{"formula": "zinc-blende aluminum phosphide", "lab value": "zone-centre TO phonon = 54.5 meV (zincblende)", "xc": "r2SCAN", "remark": "without LO-TO splitting", "top zone-centre optical mode [1/cm]": 439}
{"formula": "In5CoTh", "sg": "P4/mmm", "xc": "PBE", "formation energy from the elements [eV atom⁻¹]": -0.21}
{"formula": "CdNaP", "sg": "P63/mmc", "xc": "r2SCAN", "ε∞": 9.85, "min. optical phonon freq. [1/cm]": -40, "highest zone-centre vibrational frequency including the LO shift [1/cm]": 330}
{"formula": "Rh2Y3Ge3", "sg": "Cmcm", "xc": "PBEsol", "spin polarization P of the electric current (P < 0 for minority spin) [%]": 0.0}
{"formula": "SbOF", "sg": "R3", "lab value": "SbOF (Pnma): volume = 16.62 Å³/atom (diffraction)", "xc": "PBE+D3", "atomic volume [Å3/atom]": 19.8}
{"formula": "CuLiSb", "sg": "P4/nmm", "xc": "r2SCAN", "D_calc [g/cm^3]": 5.92, "energy above the lowest-energy combination of other phases [meV per atom]": 10, "cohesive energy [eV atom⁻¹]": 3.01, "density of states at the Fermi energy [per eV per atom]": 0.31}
{"formula": "rubidium tribromide (RbBr3)", "sg": "R-3m", "xc": "HSE06, on the structure from r2SCAN", "ε∞ (HSE06)": 3.55}
{"formula": "RbSb", "sg": "P212121", "lab value": "volume = 42.17 Å³/atom (diffraction)", "xc": "r2SCAN+rVV10", "atomic volume [Å3/atom]": 41.9}
{"formula": "Mo2YSi2C", "sg": "P4/mmm", "xc": "r2SCAN", "magnetic moment [Bohr magnetons per atom]": 0.00}
{"formula": "PdAc", "sg": "Cmcm", "xc": "r2SCAN", "formation energy from the elements [eV atom⁻¹]": -0.83}
{"formula": "CaLu2Te2Br4", "sg": "C2/m", "xc": "HSE06", "computed Eg [eV]": 2.58}
{"formula": "fluorite-type radium fluoride", "xc": "HSE06", "computed minimum direct band gap [eV]": 8.08}
{"formula": "NaPd7H2", "sg": "Fm-3m", "xc": "PET-OMAD, Reuss's bound at 300 K, on a structure that the potential relaxed and DFT didn't", "MLFF Reuss bound on the bulk modulus at T = 300 K [GPa]": 142.1}
{"formula": "NbAcO4", "sg": "I41/a", "xc": "r2SCAN", "magnetic moment [Bohr magnetons per atom]": 0.00}
{"formula": "potassium cyanamide (K2CN2)", "sg": "C2/m", "xc": "HSE06+D3", "computed Eg [eV]": 4.81}
{"formula": "TlSbSe2", "sg": "R-3m", "lab value": "TlSbSe2 (Cmmm): volume = 28.21 Å³/atom (diffraction)", "xc": "r2SCAN+rVV10", "atomic volume [Å3/atom]": 28.2}